DFT results

At the DFT (LDA) level, RhSn₄ (space group P3₁21) ((112̄0)-plane biaxial strain: +2%) shows a theoretical band gap of 0.00 eV.
According to DFT-PBEsol, Al₂NiPt₄Si₃ (space group Amm2) has a volume of 13.7 Å³/atom.
At the DFT-PBEsol level, CoGeTi (space group P6̄2m) (P = 5 GPa) shows a density of states within about 0.2 eV of the Fermi level of 0.801 states/eV per atom, a spin polarisation near the Fermi level of 3.29 % and a largest spin moment on one atom of 0.075 μB.
At the HSE06+D3 level, C₂H₆Se₆ (space group P2₁/c) (-0.5% [010] uniaxial strain) shows a mean electron effective mass of 1.79 m_e.
At the DFT-PBEsol level, AgCu₂O₄ (space group Imma) shows a density of states within about 0.4 eV of the Fermi level of 0.465 states/eV per atom.
At the HSE12s level, AgCd₂GaS₄ (space group Pmn2₁) shows a theoretical band gap of 2.36 eV. In the lab, it shows a band gap of 2.28 eV (single crystal, 297 K, optical absorption edge).
According to BEEF-vdW, MoNiRu₂ (space group P4/mmm) has an elastic Debye temperature of 496.2 K.
According to PET-OMAD-S (machine-learned potential), Ga₂MgN₄Sn (space group Pmm2) has a volume of 12.7 Å³/atom.